Calculated properties

Ni2CuAl in P3m1 | DFT (PBE) (remark: doubtful: the result may have an error that comes from the set-up or the analysis) | Al-site bond distance averaged over the first neighbor shell: 2.606 Å
Y2CdP2Br2 in R3m, +1.5% biaxial strain in the (0001) plane, other dimensions held | HSE06 hybrid DFT | calculated energy gap: 1.22 eV
Y2InGaO6 in R3 | MACE-MPA-0+D3(BJ) (machine-learned potential) | formation energy per atom: -2.78 eV atom⁻¹
Eu3In2O5F2 in I4/mmm | r2SCAN meta-GGA | volume per atom: 15.4 Å3/atom
HfZr2TaSi4 in Pmm2 | DFT (PBEsol) | theoretical density: 7.995 g cm⁻³ | ⟨dNN⟩: 2.666 Å | unit-cell parameter a: 3.785 Å | cell length b: 7.522 Å | c lattice constant: 4.773 Å | average Hf-site bond length (12 nearest neighbors): 2.933 Å
TiCo2Hg in Fm-3m | DFT (PBE) | Poisson's ratio νH in the Hill approximation: 0.375 | vL (polycrystal): 4.618 km s⁻¹ | transverse wave speed cT in a polycrystalline solid: 2.065 km s⁻¹ | θD from the mean sound velocity: 288.1 K
Au2PTe3I2 in Pm | DFT (PBE) | unit-cell parameter a: 4.585 Å | cell length b: 4.067 Å | c lattice constant: 13.15 Å | theoretical density: 7.194 g cm⁻³ | ⟨dNN⟩: 2.818 Å | lattice angle β of the conventional cell: 91.68 deg
InPS4 in I-4, +3% uniaxial strain along [100] | DFT-LDA | effective mass of electrons: 0.43 m_e
β-Ge3N4 in P63/m, +3% biaxial strain in the (0001) plane | DFT (PBE) (remark: doubtful) | direction-averaged hole mass mh (harmonic mean): 2.495 m_e
InB2N3, two-dimensional crystal, +3% uniaxial strain in its plane, at right angles to a shortest lattice vector, other dimensions held | LAK | ionization potential (IP): 5.36 eV
ScInAlN3 in P3m1, on the lattice of ScGaAlN3 | DFT (PBEsol) | lowest zone-center optical phonon frequency (negative if imaginary): 164.1 1/cm | direction-averaged optical dielectric constant: 7.748 | directionally averaged long-wavelength refractive index: 2.784 | refractive index difference ne − no: -0.043
InI in Pm-3m | DFT-LDA | GH: 9.85 GPa | Hill-averaged Young's modulus: 26.39 GPa | single-crystal elastic constant C11: 41.48 GPa | single-crystal elastic constant C12: 20.53 GPa | single-crystal elastic constant C44: 9.45 GPa
NbMoN2 in P6_3/mmc, on the lattice of WMoN2 | DFT-LDA | DOS within ~0.2 eV of EF: 0.313 states/eV per atom
Cd4SSeTe2 in Pm | DFT (PBE) | volume per atom: 31.8 Å3/atom
Cs2AgBiCl6 double perovskite in Fm-3m | optB88-vdW | volume per atom: 32.1 Å3/atom [expt.: volume = 31.43 Å³/atom (293 K, diffraction)]
PbTiCl6 in Pmma | HSE06 hybrid DFT | largest local spin magnetic moment μ_spin: 0.665 μB